{"formula": "Mg2SeSO8", "sg": "Amm2", "xc": "SevenNet-0 (machine-learned potential)", "bulk modulus B [GPa]": 59}
{"formula": "MoMn2", "sg": "P6_3/mmc", "xc": "PET-OMat-S (machine-learned potential)", "bulk modulus B [GPa]": 258}
{"formula": "Fe3Ni5Zn2", "sg": "P4/mmm", "xc": "MACE-MPA-0 (machine-learned potential)", "bulk modulus B [GPa]": 162}
{"formula": "MnRu4", "sg": "R-3m", "xc": "MACE-MPA-0 (machine-learned potential)", "bulk modulus B [GPa]": 238}
{"formula": "Al2InAs3", "sg": "P3m1", "case": "on the lattice of InAl2Sb3", "xc": "PET-MAD-S 1.6 (machine-learned potential)", "bulk modulus B [GPa]": 22}
{"formula": "TiTaN2", "sg": "P-6m2", "xc": "MACE-MPA-0 (machine-learned potential)", "bulk modulus B [GPa]": 309}
{"formula": "NbPbO3", "sg": "Pm-3m", "xc": "DFT (PBEsol)", "bulk modulus B [GPa]": 196}
{"formula": "Ta2Nb2TiMoN6", "sg": "P-6", "xc": "SevenNet-0 (machine-learned potential)", "bulk modulus B [GPa]": 256}
{"formula": "LuScAl2O6", "sg": "Fm-3m", "xc": "DFT (PBEsol)", "bulk modulus B [GPa]": 220}
{"formula": "TiZrN2", "sg": "P4/mmm", "xc": "DFT-LDA", "bulk modulus B [GPa]": 292}
{"formula": "rock-salt BiLa", "experiment": "bulk modulus 52 GPa (rock salt (B1), powder, high-pressure synchrotron XRD)", "xc": "PET-MAD-S 1.6 (machine-learned potential)", "bulk modulus B [GPa]": 40}
{"formula": "Al7Ni3Co4", "sg": "P3m1", "xc": "SevenNet-l3i5 (machine-learned potential)", "bulk modulus B [GPa]": 141}
{"formula": "omega-phase Ti", "experiment": "bulk modulus 107 GPa (equation of state from high pressure-temperature diffraction)", "xc": "GFN1-xTB (tight binding)", "bulk modulus B [GPa]": 146}
{"formula": "NaScZn4As4", "sg": "P2/m", "xc": "r2SCAN meta-GGA", "bulk modulus B [GPa]": 67}
{"formula": "L12 InAg3", "sg": "Pm-3m", "xc": "DFT-LDA", "bulk modulus B [GPa]": 120}
{"formula": "Ca2BaAs2", "sg": "P-3m1", "xc": "DFT-LDA", "bulk modulus B [GPa]": 42}